Calculated properties

Formula & Space group & System & expt. & Theory & Remark & Result \\
\hline
M-YTaO4 & C2/c & - & YTaO4 (P2/c): volume 12.22 Å³/atom (diffraction) & MACE-MPA-0+D3(BJ) (machine-learned potential) & - & volume 12.4 Å³/atom \\
carbon & - & silicon on a lattice site (SiC) in a sheet, substitution level 1/32 & - & HSE06 & doubtful & electron affinity 4.36 eV \\
half-Heusler MnPtSb & - & neutral manganese vacancy (VMn), 24-site supercell, all Δμ = 0 relative to the elemental phases & - & PBEsol & - & formation energy 0.75 eV \\
(100) TaNbCN surface & Imm2 & 4.5 Å thick film & - & PET-MAD-S 1.6 (machine-learned potential) & - & surface energy 3.27 J/m2 \\